Task: estimate the HISS result for LiNbO3-type ZnTiO3 in R3c.
Answer: volume 10.1 Å^3/atom

Q: What does LDA give for half-Heusler LiZnP (at a pressure of 3 GPa)?
A: The volume is 14.1 Å^3/atom.
When LiZnP (F-43m) at ambient pressure is measured, the volume is 16.08 Å³/atom (diffraction).

Q: What does r2SCAN give for infinite-layer LaNiO2 (biaxial ε_∥ = -1%, (100) plane) (remark: doubtful)?
A: The volume is 13.0 Å^3/atom.

Task: estimate the PET-MAD-S 1.6+D3(BJ) (machine-learned potential) result for AgAuBr2Cl2 in P-1.
Answer: volume 25.9 Å^3/atom